Computed values

crystal; space group; experimental value; method; volume [Å³ per atom]
CsTl2UCl6; R3, rhombohedral; -; r2SCAN+U; 38
FeRh5Pt6; Immm, orthorhombic; -; r²SCAN; 14
Th2(CN2)N2; I4/mmm, tetragonal; -; r²SCAN; 16
Cu4Au2Al; Cmmm, orthorhombic; -; r²SCAN; 14
Cu2NbV3(PO4)6; P1, triclinic; -; r2SCAN+U; 13
La4RuPd3; Pmm2, orthorhombic; -; r²SCAN; 25
Na6SrCl8; Fm-3m; -; r2SCAN+rVV10; 24
Ba2GeSbAs; P2_1/m, monoclinic; -; r2SCAN+rVV10; 36
C2H6ClN5; P2_12_12_1, orthorhombic; volume = 10.23 Å³/atom (293 K, diffraction); r2SCAN+rVV10; 11
Sr5PdPt; P2_1/m, monoclinic; -; r²SCAN; 38
Y2ZnGa2; C2/m, monoclinic; -; r²SCAN; 21
Ga8Ge; Fmmm, orthorhombic; -; r²SCAN; 18
MoPdPt4; C2/m, monoclinic; -; r²SCAN; 15
C26H42Si2; P-1, triclinic; -; r2SCAN+rVV10; 9
dialuminum trisulfide; Cc, monoclinic; -; r²SCAN; 22
Hf3NbAl2; P-3m1, trigonal; -; r²SCAN; 19